Calculated properties

Q: What does HSEsol give for dinickel boride in I4/mcm?
A: The V/N is 8.3 Å³ per atom.
When it is measured, the volume is 8.82 Å³/atom (diffraction).

Q: What does MS2 give for LaNi12B6 in Cmc21?
A: The V/N is 10.1 Å³ per atom.
When LaNi12B6 (Cmc21) is measured, the volume is 10.37 Å³/atom (diffraction).

Q: What does rVV10 give for dhcp La in P63/mmc?
A: The net magnetic moment μ is 0.00 Bohr magnetons per atom.

Q: What does RPBE give for AgTe in Pnma (remark: it relaxed far from the starting structure)?
A: The V/N is 29.2 Å³ per atom.
As measured, it has a volume of 25.74 Å³/atom (diffraction).

Task: estimate the revPBE result for cubic barium metastannate (remark: of the electrons alone, at long wavelengths).
Answer: refractive index (RI) 2.33 and birefringence δ 0.000
Experimentally, it has a refractive index of 2.07.

Task: estimate the r2SCANh result for yttrium nickel borocarbide in I4/mmm.
Answer: unit-cell edge length a 3.528 Å and c 10.261 Å
Experimentally, YNi2B2C (I4/mmm) has a = 3.52 Å (approximate).

Q: What does r2SCAN+D3 give for LaIr3 in R-3m?
A: The unit-cell edge length a is 5.363 Å and the c is 26.452 Å.
As measured, it has a = 5.32, c = 26.34 Å (rhombohedral PuNi3 type, hexagonal setting, diffraction).

Q: What does PBE0 give for WB4 in P63/mmc?
A: The V/N is 8.2 Å³ per atom.

Task: estimate the DFT (LDA) result for SmPd2Al3 in P6/mmm.
Answer: E_f -0.88 eV per atom

Q: What does RPBE give for caesium antimony bromide in P-3m1?
A: The E_f is -1.21 eV per atom.

Q: What does B3LYP give for vacancy-ordered double perovskite cesium hexabromotellurate(IV)?
A: The calculated electronic band gap is 3.24 eV.
As measured, it has an optical gap of 1.9 eV (powder, absorption edge).

Task: estimate the BLYP result for B2 ScAl in Pm-3m.
Answer: E_f -0.46 eV per atom